| Compound | Symmetry | experiment | Method | Remark | Result |
|---|---|---|---|---|---|
| Mg3In2O6 | R3m | - | WC | doubtful: it includes the strain energy of another functional's geometry | formation energy -2.15 eV per atom |
| tetragonal Au₃In | I4/mmm | Au3In (Pmmn): volume = 17.98 Å³/atom (diffraction) | PET-OMat-S (machine-learned potential) | - | volume 18.9 Å³ per atom |